When CeLaCo2Si2 (No. 99) (biaxial ε_∥ = -1%, (001) plane) is calculated with PBE, the magnetic moment per atom is 0.23 Bohr magnetons per atom.

We ran GFN1-xTB (tight binding) on In3AlN4 (No. 6) and found that its Debye temperature from elastic constants is 318.1 K.

When rock salt zirconium mononitride (No. 225) is calculated with PBEsol, the volume per atom is 11.7 A^3/atom. Measurements on it find a volume of 11.99 Å³/atom (diffraction).

We ran PBEsol on ZrTi2O6 (No. 5) and found that its length of lattice vector a is 10.34 Å, its lattice constant b is 5.724 Å, its unit-cell parameter c is 6.403 Å, its calculated density is 2.481 g cm⁻³, its mean nearest-neighbour distance is 1.824 Å and its interaxial angle β in the conventional cell is 91.00 deg. When ZrTi2O6 (srilankite, Pbcn) is measured, the density is 4.77 g/cm³.

When PbSrHf2O6 (No. 123) is calculated with PBEsol (remark: doubtful), the hole effective mass (harmonic mean over directions) is 1.473 m_0.

When Cu2TlS2 (No. 139) is calculated with LDA, the density of states N(E) averaged over approximately E_F ± 0.2 eV is 0.505 states/eV per atom.

When FeCo2Pd (No. 99) ((110) in-plane biaxial strain of +3.6%, no out-of-plane cell relaxation) is calculated with PBE, the mean nearest-neighbour distance is 2.539 Å, the shortest bond length from Fe to its first coordination sphere is 2.572 Å and the distance from Fe to its farthest first-shell neighbor is 2.787 Å.

We ran LDA+U on AgCrSSe (R3m) (+1.5% uniaxial strain along [0001]) and found that its maximum local spin moment is 3.219 μB.

When TiCl4 (P2/c) (on the lattice of HfCl4) is calculated with PBE+D3(BJ), the min. optical phonon freq. at Γ (imag. as negative) is 33.39 1/cm, the mean high-frequency relative permittivity is 3.590 and the zero-frequency electronic refractive index (directional average) is 1.895.

We ran LAK on MgScTe2I (No. 119) and found that its volume per atom is 36.7 A^3/atom.

We ran GW (G₀W₀@PBE) on rock salt potassium bromide and found that its calculated band gap is 6.96 eV. In experiments on it, the band gap is 7.4 eV.

We ran WC on Hf6O (No. 162) and found that its E_f is -0.85 eV per atom.

When indium(III) phosphide (biaxial ε_∥ = +2%, (001) plane) is calculated with PBEsol (remark: without LO-TO splitting), the highest phonon wavenumber at q = 0 (without LO–TO splitting) is 293 1/cm. When unstrained InP (zinc blende, F-43m) is measured, the highest zone-centre phonon is 302 cm⁻¹ (confocal micro-Raman).

When epsilon-Ag3Sn (Pmmn) (+0.75% biaxial strain in the (001) plane) is calculated with PBE, the distance from Sn to its farthest first-shell neighbor is 3.067 Å and the strain perpendicular to the (001) plane is -0.898 %.

When BST 50/50 (No. 8) (biaxial ε_∥ = -0.8%, (010) plane) is calculated with PBEsol, the effective mass of electrons is 0.61 m_0.

When 2H-tin(IV) sulfide (No. 164) is calculated with r2SCAN+D3(BJ)-ATM, the calculated band gap is 1.80 eV. When it is measured, the band gap is 2.31 eV.